Calculated properties

compound; symmetry; system; functional; remark; result; experiment
MnAl6Ge2; P-62m, #189; at the lattice parameters of MnAl6Si2; hybrid DFT (HSE06); -; "elastic modulus C33 165.1 GPa; elastic modulus C44 74.02 GPa; Hill-averaged Poisson ratio 0.264; polycrystalline longitudinal elastic wave velocity v_l 6.825 km/s; polycrystalline shear wave velocity 3.866 km/s; Debye temperature (elastic) 517.4 K"; -
Mg3Be4S3Te4; R3m, #160; -; DFT (PBEsol); -; calculated direct gap E_g,dir 0.875 eV; -
Mo2W5; R-3m, #166; -; OFR2; -; calculated E_gap 0.00 eV; -
TiRhPdGa; F-43m, #216; at the lattice parameters of MnRhPdGa; LDA (VWN); -; "DOS near E_F (about ±0.2 eV) 0.879 states/eV per atom; mean magnitude of the group velocity on the Fermi surface 2.648 10⁵ m/s"; -
FeCo2Sn; P4/mmm; -0.8% biaxial strain in the (001) plane; optPBE-vdW; -; net magnetization 1.32 μB/atom; FeCo2Sn (Fm-3m): saturation moment per atom 1.295 μB (film, 5 K, magnetometry)
UIn; P4/mmm, #123; -; hybrid DFT (HSE06); doubtful: it relaxed to a cell whose proportions differ from the given one's by over 8%; calculated E_gap 0.00 eV; -
Y4IrTe3; Cmmm, #65; Cmmm ordered phase; PET-OMAD-S (machine-learned potential); -; atomic volume 27.2 Å^3/atom; -
YbZn; Pm-3m, #221; at the lattice parameters of YbPt; hybrid DFT (HSE06); -; calculated E_gap 0.00 eV; -
Nb2N; P42/mnm, #136; -; DFT (r2SCAN); -; DOS near E_F (about ±0.2 eV) 0.703 states/eV per atom; -
Ni3AuIn2; P6/mmm, #191; (0001) biaxial strain, ε = -2.4%; TPSS; -; "DOS near E_F (about ±0.2 eV) 0.784 states/eV per atom; total energy per atom referenced to zero strain 18.37 meV per atom; mean biaxial stress (tension positive) -7.466 GPa"; -
CsBrF6; R-3m, #166; -; DD-PBE0; -; calculated direct gap E_g,dir 7.757 eV; -
W2ReTe4Se2; P3m1; -; rVV10; -; atomic volume 25.7 Å^3/atom; -
Pt3Ir2Co5; P3m1, #156; (0001) biaxial strain, ε = +0.75%; DFT (PBEsol); -; net magnetization 0.96 μB/atom; -
PdSn4; Ccce, #68; -; MS1; -; atomic volume 23.7 Å^3/atom; volume 23.55 Å³/atom (diffraction)
Ba2Zn7Ga; P-4m2, #115; -; vdW-DF-C09; -; DOS near E_F (about ±0.2 eV) 0.634 states/eV per atom; -
RuCo2Ir2ZnGa2; P4mm, #99; -; DFT (r2SCAN); -; "ρ 12.77 g cm⁻³; mean NN distance 2.523 Å; lattice parameter a 4.211 Å; unit cell dimension c 5.928 Å; mean bond length between the Ru site and its 14 nearest neighbours 2.754 Å"; -